Crystal, Symmetry, Case, Theory, Volume [Å³ per atom], measured
AgBi₃O₄Br₂, "Amm2, no. 38", -, r2SCANh, 19.4, -
lutetium oxyiodide (LuOI), "P4/nmm, no. 129", -, HSE06 hybrid DFT, 24.9, "volume 22.80 Å³/atom (293 K, diffraction)"
NaWSbO₆, "Pc, no. 7", -, r2SCAN meta-GGA, 12.2, -
V2FeB6, R-3m, -, r2SCAN meta-GGA, 7.8, -
silver aluminium telluride (AgAlTe₂), "P4₁2₁2, no. 92", -, r2SCAN meta-GGA, 32.2, AgAlTe2 (I-42d): volume 29.31 Å³/atom (diffraction)
BeF2, Fd-3m, -, r2SCAN+rVV10, 15.0, BeF2 (P6222): volume 12.43 Å³/atom (diffraction)
HfSe₂S₃, "P2₁/m, no. 11", -, r2SCAN+rVV10, 23.4, -
Ag2ReI6, P-62m, -, r2SCAN+rVV10, 32.2, -
CsWCl₄, "Cmcm, no. 63", -, r2SCAN+U+rVV10, 32.1, -
CuGe₄P₃, "Pc, no. 7", -, r2SCAN meta-GGA, 20.0, -
RbBi₂F₇, "C2, no. 5", -, HSE06 hybrid DFT, 18.8, -
BaYbSn, "Pnma, no. 62", -, DFT (PBE), 37.7, -
silicon pyrophosphate (SiP₂O₇), "P6₃/m, no. 176", -, r2SCAN meta-GGA, 11.6, SiP2O7 (P21/c): volume 11.01 Å³/atom (diffraction)
praseodymium sesquioxide (Pr₂O₃), "R-3c, no. 167", -, r2SCAN meta-GGA, 17.1, Pr2O3 (P321): volume 15.40 Å³/atom (diffraction)
Cs2CdSnTe4, I-42m, -, r2SCAN+rVV10, 38.8, -
LiMgNb₂B₆, "R3m, no. 160", no spin, r2SCAN meta-GGA, 10.5, -